Computed values

RhPt$_2$Zn (space group I4/mmm), neutral platinum antisite on the zinc site, 32-atom cell, from the pure elements by r2SCAN meta-GGA => defect formation energy 0.9 eV
CsNaPH (space group P3m1), (11-20) surface, 10.2 Å film by HISS => electron affinity 1.6 eV
ordered PdPtSi$_{0.25}$Ge$_{0.75}$ (space group I4mm) by HSE06 hybrid DFT => volume 16 Å³ per atom
NiAgCu$_2$Al$_6$ (space group Cm) by PET-OMat-S (machine-learned potential) => volume 15 Å³ per atom
LiLuSTe (space group P3m1), (11$\bar{2}$0) face, 6.1 Å film by AM05 => electron affinity 3.0 eV
Y2PdGa2 (space group C2/m) by BEEF-vdW (remark: doubtful: it includes the strain energy of another functional's geometry) => energy of formation -0.8 eV per atom
Mg$_6$ZnIn$_2$ (space group P$\bar{6}$2m) by HSE06 hybrid DFT => calculated band gap 0.0 eV
Sr$_2$CdTeO$_6$ (space group C2/m), neutral oxygen vacancy (3-fold site), 30-atom cell by RS-DDH+SOC => calculated widest gap near the Fermi level 3.077 eV, calculated gap between filled and empty levels 3.077 eV [measured: undoped Sr2CdTeO6 (P21/c): band gap = 3.8 eV (powder, diffuse reflectance)]
Y$_2$PtAg (space group P4/mmm), neutral silver antisite on the platinum site, 32-atom cell by HSE06 hybrid DFT => density of states within about 0.4 eV of the Fermi level 0.551 states/eV per atom
NaAg$_2$InCl$_6$ (space group R3) by DD-RSH-CAM => calculated widest gap near the Fermi level 5.244 eV, calculated gap between filled and empty levels 5.244 eV
α-Cu$_3$V$_2$O$_8$ (space group P$\bar{1}$), chlorine substitutional on oxygen (site 2 of 4), 1 in 16 by GGA-PBEsol => density of states within about 0.4 eV of the Fermi level 0.279 states/eV per atom, spin polarisation near the Fermi level -19.30 %, largest spin moment on one atom 0.408 μB
Cu$_2$CdSnSTe$_3$ (space group Cm), arsenic substitutional on tellurium (site 2 of 2), 1 in 12 by r2SCAN meta-GGA => lattice constant a 8.519 Å, lattice constant b 8.580 Å, lattice constant c 7.308 Å, mean distance from the doped site to its 4 nearest neighbours 2.478 Å, change in volume per atom -1.531 %
ordered Cs$_{0.5}$Rb$_{1.5}$K$_{0.5}$Na$_{0.5}$As (space group P3m1) by r2SCAN meta-GGA => volume 39 Å³ per atom
Mg5Ni (space group P4/mmm), (101) surface, 9.0 Å film by GGA-PBEsol (remark: doubtful) => density of states within about 0.2 eV of the Fermi level 0.496 states/eV per atom
Sc$_2$Cr$_2$CSi$_2$ (space group C2/m) by DFT-LDA => density of states within about 0.4 eV of the Fermi level 0.462 states/eV per atom
rhombohedral Sb, titanium substitutional, 1 in 32 by PET-OMat-S (machine-learned potential) => substitution energy 0.8 eV
MoPd$_5$ (space group P$\bar{6}$2m), (10$\bar{1}$0) face, 16.5 Å film by EAM (force field) => surface energy 1.6 J/m²
CrSeI (space group P2$_1$/m), sheet, 2 layers by TM => ionization potential 5.3 eV
MnNiP (space group P4/nmm), (100) surface, 8.4 Å film by GGA-PBEsol => surface energy 2.0 J/m²
CaNb$_2$Ru$_3$ (space group P4/mmm) by HISS => density of states within about 0.4 eV of the Fermi level 0.394 states/eV per atom
HfCoPt$_2$ (space group I4/mmm), (100) face, 7.8 Å film by r2SCAN meta-GGA => work function 4.4 eV
LaSc2O4 (space group I41/amd), Mo substituting for Sc, 1 in 8 by r2SCAN meta-GGA => lattice constant a 6.547 Å, lattice constant c 9.313 Å, mean distance from the doped site to its 6 nearest neighbours 2.455 Å, change in volume per atom -0.348 %
CaBe2N2 (space group I4/mcm), (100) surface, 11.1 Å film by HSE06 hybrid DFT => ionization potential 5.8 eV
AgTeCl3F3 (space group Fmm2) by r2SCAN meta-GGA (remark: doubtful) => mean distance from F to its nearest neighbour 1.984 Å
Ca6ZrSe8 (space group Fm-3m), neutral Zr-on-Ca antisite, 30-atom cell by GGA-PBEsol => calculated widest gap near the Fermi level 1.137 eV, calculated gap between filled and empty levels 0.000 eV
PtSi2 (space group Fm-3m) by SCAN => density of states within about 0.4 eV of the Fermi level 0.267 states/eV per atom
ScCrAs2 (space group R-3m), (11-20) surface, 7.5 Å film by GGA-PBEsol => surface energy 1.4 J/m²
ZrVS2Se2 (space group P2/m) by r2SCAN+D3(BJ) => lattice constant a 5.953 Å, lattice constant b 3.533 Å, lattice constant c 6.118 Å, density 4.701 g/cm³, mean distance to the nearest neighbour 2.477 Å, β of the conventional cell 90.86 °
NbNiSn (space group F$\bar{4}$3m), (110) face, 12.6 Å film by DFT-LDA => work function 4.6 eV
MgLa$_2$Ni$_4$Sb$_3$ (space group P$\bar{4}$m2), neutral lanthanum vacancy, 30-atom cell, from the pure elements by r2SCAN+rVV10 => defect formation energy 4.2 eV
Y2WO6 (space group P42/mnm), Sr substituting for Y, 1 in 8 by MS-PBEl (remark: doubtful: the k-mesh, or the interpolation on it, may be too coarse) => net spin moment of the cell 0.922 μB, largest spin moment on one atom 0.071 μB
ZrNb$_4$CrC$_6$ (space group P2/m), neutral niobium vacancy (site 2 of 2), 24-atom cell, from the pure elements by HSE06 hybrid DFT (remark: not the ground state; doubtful: it includes the strain energy of another functional's geometry) => defect formation energy 7.1 eV